Computed values

With PET-MAD-S 1.6 (machine-learned potential), we obtain for ZnBeTeS (Cm) a cell volume per atom of 21.0 A^3/atom.
With PBEsol, we obtain for Zn$_4$Ni$_5$Ir (P4/mmm) a compression modulus of 193 GPa.
With HSE06, we obtain for a (111)-oriented slab of Zn$_2$Pd$_6$B (roughly 9 angstroms thick, using the ordered phase's crystallographic axes, outermost palladium atoms replaced by platinum) a theoretical band-gap energy of 0.00 eV.
Calculations on the (100) surface plane of Cu$_2$AgCa$_2$ (C2/c) (14.2 Å thick layer) with r²SCAN+rVV10 yield a vacuum work function of 2.79 eV.
With TM, we obtain for Fe$_2$RbTe$_3$ (Cmcm) a density of states within about 0.4 eV of the Fermi energy of 0.661 states/eV per atom and a maximum local spin moment of 2.432 Bohr magnetons.
Calculations on ZnGePAs (I212121) with r2SCAN yield a theoretical largest eigenvalue gap in the neighborhood of the Fermi level of 1.184 eV and a theoretical energy gap between occupied and unoccupied states of 1.184 eV.
Calculations on the (100) surface plane of InAu$_6$Sc$_2$ (C2/m) (8.7 Å thick layer) with PBEsol yield a density of states within about 0.2 eV of the Fermi energy of 0.398 states/eV per atom.
Calculations on Zn$_2$HfSc (P4/mmm) with SevenNet-l3i5 (machine-learned potential) yield a cell volume per atom of 18.4 A^3/atom.
With HSE06, we obtain for Co3SiGe3 (Cm) a theoretical band-gap energy of 0.00 eV.
With r2SCAN, we obtain for the (010) surface plane of TaZrCrC$_3$ (Imm2) (8.9 Å thick layer) a density of states within about 0.2 eV of the Fermi energy of 0.318 states/eV per atom, a spin polarization near the Fermi level of 44.08 % and a maximum local spin moment of 2.417 Bohr magnetons.
Calculations on Sc-site Pb (Pb$_\text{Sc}$) in thortveitite-type scandium digermanate (C2/m) (25% Pb substitution) with vdW-DF-cx (remark: doubtful) yield a total spin magnetic moment of the cell of 0.000 Bohr magnetons and a maximum local spin moment of 0.000 Bohr magnetons.
With r2SCAN, we obtain for BaLiSb (P6$_3$/mmc) an a-axis lattice constant of 4.922 angstrom and a cell length c of 9.191 angstrom. Experiment gives it a = 4.898, c = 9.014 Å (293 K, diffraction).
With r2SCAN, we obtain for Mo-site Ti (Ti$_\text{Mo}$) in molybdenum hemicarbide (P$\bar{3}$1m) (substituted fraction x = 1/18) a density of states within about 0.4 eV of the Fermi energy of 0.586 states/eV per atom.
With HSE06, we obtain for CoBaS$_2$O$_8$ (C2/m) a maximum local spin moment of 2.766 Bohr magnetons and an optical transition energy (median) of 16.01 eV.
With r2SCAN, we obtain for N-site B (B$_\text{N}$) (next to 2 Ti and 4 V) in V$_3$Ti$_3$Zr$_2$N$_4$ (Pm) (substituted fraction x = 1/8) an a-axis lattice constant of 5.033 angstrom, a lattice parameter b of 3.071 angstrom, a cell length c of 9.882 angstrom, a mean dopant-site bond length (CN = 6) of 2.133 angstrom and a change in average atomic volume of 2.133 %.
Calculations on the (10-10) surface of Ti3Cu4Ge2 (P-62m) (5.3 Å film) with r²SCAN+rVV10 yield a vacuum work function of 3.83 eV.